Computed values

Ni$_2$LaSi$_2$, slab model of the (100) surface, approximately 8 Å thick, indexed in the unit cell of the ordered structure by r2SCAN+rVV10 (remark: doubtful) -> average DOS within approximately ±0.2 eV of the Fermi level 0.670 states/eV per atom
Be$_2$SiGeAs$_4$ (I-4), V$_{As}^{0}$, 32-site supercell by HSE06 hybrid DFT (remark: doubtful) -> net spin magnetization integrated over the cell 0.972 Bohr magnetons
w-BN (P63mc) by DFT (PBE) -> cell volume per atom 6.0 Å³ per atom [experiment: BN (F-43m): volume = 5.91 Å³/atom (diffraction)]
InAl4 (I4/mmm) by DFT (PBE) -> softest optical mode frequency at q = 0 (negative if unstable) 28.73 cm-1
Ta3Ti (Cmmm), (010) surface, 4.7 Å film by EAM (force field) -> γ$_{surf}$ 1.79 J/m²
AlGaBAs$_3$ (P3m1), In$_{Ga}$, substituted fraction x = 1/9 by r2SCAN+D4 -> ΔE$_{sub}$ 0.73 eV
(100) SnCu$_2$Au surface (Ama2), 8.9 Å slab by DFT (PBE) -> average DOS within approximately ±0.2 eV of the Fermi level 0.305 states/eV per atom
spinel Si$_2$GeN$_4$ by PBE+D3(BJ) (remark: doubtful: it includes the strain energy of another functional's geometry) -> energy of mixing ΔE$_{mix}$ (reference states: Si$_3$N$_4$ and Ge$_3$N$_4$, both in space group Fd-3m) -50.95 meV per atom
K$_3$B$_2$Ta$_2$NbO$_{12}$ (Amm2), B$_{i}^{0}$, 40-site supercell by DFT (PBEsol) -> largest atomic shift in the host crystal 0.689 Å
AuCuSn2 (P-3m1), (10-10) surface, 14.9 Å film by DFT (PBE) -> γ$_{surf}$ 0.61 J/m²
InYO$_3$ (R32), V$_{Y}^{0}$, 30-site supercell by DFT (PBEsol) -> net spin magnetization integrated over the cell 2.998 Bohr magnetons, maximum local spin moment 0.524 Bohr magnetons
BiVN2F2 (Cmmm) by DFT-LDA (remark: doubtful: it includes the strain energy of another functional's geometry) -> formation energy -1.12 eV per atom